DFT results

A-type Sc2O3, +3.6% [11-20] uniaxial strain, lateral dimensions fixed; GGA-PBEsol; calculated band-gap energy 3.29 eV [measured: unstrained Sc2O3 (Ia-3): optical gap 5.65 eV (polycrystal, Tauc analysis of the UV absorption edge)]
Cs3Cl2Br [P-6m2]; GGA-PBE; bulk modulus B 11 GPa
alpha-quartz-type BPO4; SevenNet-0 (machine-learned potential); E_f -2.31 eV/atom
Al2YSc3N6 [Cm]; r²SCAN; effective mass of electrons 0.69 m_0
Mo2SSe2Te [P3m1], +1.6% biaxial strain in the (0001) plane; DFT-LDA; energy difference ΔE with respect to the unstrained lattice 6.657 meV/atom; half-trace of the in-plane stress tensor (compression negative) 3.454 GPa
ordered NiAs0.5Sb0.5 [P-6m2]; r²SCAN+SOC; density of states within about 0.2 eV of the Fermi energy 0.447 states/eV per atom; ⟨vF⟩ 6.202 10⁵ m/s
1T-TaSe2 [P-3m1]; r²SCAN+rVV10; density of states within about 0.2 eV of the Fermi energy 0.516 states/eV per atom; ⟨vF⟩ 5.234 10⁵ m/s
Hf4Co4Si7 [I4/mmm], +1% biaxial strain parallel to (001); GGA-PBE; ε⊥ (normal to the (001) plane) -0.463 %
HfZrO4 [I41/a]; GGA-PBE (remark: doubtful: it includes the strain energy of another functional's geometry); E_f -3.48 eV/atom
TiMgO3 [P4mm]; GGA-PBEsol (remark: doubtful: the cell is unstable against strain in DFT); C11 178.4 GPa; C12 38.24 GPa; C13 49.48 GPa; C33 69.11 GPa; C44 -156.9 GPa
Cu5AgPt2 [Cmmm], +0.75% biaxial strain parallel to (010); EAM (force field); mean atomic volume 12.8 Å^3/atom
GaNaTe2 [R3m]; PET-MAD-S 1.6 (machine-learned potential) (remark: doubtful: it includes the strain energy of another functional's geometry); E_f -0.31 eV/atom